Simulation summary

compound  space group  system  theory  calculated minimum direct band gap [eV]  experiment
CaCdCl4  -  two-dimensional structure  GGA-PBEsol  4.186  -
Mg4HfTiO8  P2221  -  HSE  5.377  -
Sn3S2Se4  P-3m1, no. 164  -  HSE06@PBE  1.614  -
vacancy-ordered double perovskite cesium hexachlorogermanate  -  -  HSE06@PBE  3.451  -
ordered In0.5Al0.5Sb  Pmn2_1, no. 31  -  HSE06@PBE  1.094  -
CsGaS2-mC16  -  uniaxial strain ∥ [010]: +1%  HSE06@PBE  4.026  -
BaCd2P2  P-3m1, no. 164  -  HSE03  1.340  band gap = 1.46 eV (powder, photoluminescence)
Janus SnSSe  P3m1  -  PBE+D3  1.284  -